Simulation summary

B$_{3}$Ga$_{2}$N$_{6}$Sc (P3m1) was studied in PBE, where its volume equals 9.2 Å³/atom.

Within PET-OMat-S (machine-learned potential), Fe (I4/mmm) ((100) biaxial strain, ε = -3%) (remark: doubtful) is found to have an energy relative to the unstrained cell of 27.98 meV/atom and a mean in-plane stress, positive in tension of -16.57 GPa.

Within HSE06@PBE, Ge2Sn2S3Se (Pm) (remark: doubtful: the gap is so narrow that the bands may be crossed or inverted) is found to have a theoretical band gap of 0.06 eV.

PdNiGe (palladium nickel germanide) (P3m1) was studied in PBE, where its density of states within about 0.2 eV of the Fermi level equals 0.497 states/eV per atom.

Within PET-MAD-S 1.6 (machine-learned potential), C$_{6}$PbSi$_{5}$ (P3m1) is found to have a lowest optical phonon at the zone centre (negative if imaginary) of 70.71 cm⁻¹.

GeO$_{6}$SnZn$_{2}$ (R3) was studied in LDA (remark: doubtful), where its hole mass (harmonic mean over directions) equals 2.830 m_e.

Within revPBE+D3, InGaN$_{2}$ (indium gallium nitride) (R3m) is found to have a volume of 13.8 Å³/atom.

edgarbaileyite (Hg$_{6}$O$_{7}$Si$_{2}$) was studied in LDA, where its hole mass (harmonic mean over directions) equals 0.737 m_e.

Within PBEsol, GePdPt$_{3}$Si$_{3}$ (Pm) ((010) biaxial strain, ε = -3%) is found to have a density of states within about 0.2 eV of the Fermi level of 0.229 states/eV per atom, an energy relative to the unstrained cell of 17.12 meV/atom and a mean in-plane stress, positive in tension of -6.014 GPa.

intermetallic CuIn$_{4}$ (C2/m) was studied in PET-MAD-S 1.6 (machine-learned potential) (remark: doubtful: it relaxed to a cell whose proportions differ from the given one's by over 8%), where its volume equals 22.7 Å³/atom.

Within r2SCAN+rVV10, Na$_{2}$Nb$_{4}$O$_{11}$ (sodium niobium oxide) (C2/m) is found to have a volume of 14.3 Å³/atom. Experimentally, Na2Nb4O11 (C2/c) has a volume of 12.01 Å³/atom (diffraction).

Within PBE, β-NiZn (Pm-3m) is found to have a volume of 12.0 Å³/atom. In experiments on it, the volume is 12.30 Å³/atom (diffraction).

Y$_{3}$Ga$_{2}$AlN$_{6}$ (yttrium gallium aluminum nitride) (Cm) was studied in SevenNet-l3i5+D3(BJ) (machine-learned potential) (remark: without LO-TO splitting), where its top optical phonon equals 668 cm-1.

CMoPbSn (Pmm2) was studied in PET-OMAD-S (machine-learned potential), where its volume equals 21.6 Å³/atom.

Within PBEsol, InMnO$_{3}$ (indium manganese oxide) (P6$_{3}$/mmc) (remark: not the ground state) is found to have a volume of 11.5 Å³/atom.

Within WC, Ge$_{4}$Ni$_{4}$Pd$_{3}$Si (I4mm) ((001) biaxial strain, ε = -1%) is found to have a volume of 13.6 Å³/atom.

Within WC, GdMn$_{2}$Sb$_{2}$ (gadolinium manganese antimonide) (P-3m1) (at a pressure of 6 GPa) is found to have a net moment of 2.55 μB/atom.

Within LDA, CoNiSi$_{4}$ (cobalt nickel silicide) (R-3m) ((0001) biaxial strain, ε = -2%) is found to have a volume of 12.0 Å³/atom.

CsScMo2O8 (P-3m1) was studied in r2SCAN, where its volume equals 19.9 Å³/atom.

Within SevenNet-0 (machine-learned potential), intermetallic Ru$_{2}$PtNi (P3m1) is found to have a shear modulus (Hill average) of 64.59 GPa, a Young's modulus (Hill average) of 180.9 GPa, an elastic constant C11 of 391.0 GPa, an elastic constant C12 of 268.7 GPa, an elastic constant C13 of 238.2 GPa and an elastic constant C33 of 450.5 GPa.

Within PBE, Ti$_{2}$Nb$_{3}$N$_{5}$ (titanium niobium nitride) (R-3m) is found to have a density of states within about 0.2 eV of the Fermi level of 0.456 states/eV per atom.

HfZr$_{2}$TiO$_{8}$ (hafnium zirconium titanium oxide) (Pmm2) was studied in LDA, where its volume equals 10.2 Å³/atom.

Within PBEsol, RuNi$_{2}$Si$_{6}$ (ruthenium nickel silicide) (P-3m1) is found to have a density of 5.250 g/cm³, a mean distance to the nearest neighbour of 2.346 Å, a lattice constant a of 3.853 Å, a lattice constant c of 9.522 Å and a mean distance from the Ru site to its 8 nearest neighbours of 2.405 Å.

Within SevenNet-l3i5 (machine-learned potential), ZrO$_{2}$ (zirconium oxide) (P4$_{2}$/nmc) is found to have a volume of 11.7 Å³/atom. When it is measured, the volume is 11.13 Å³/atom (diffraction).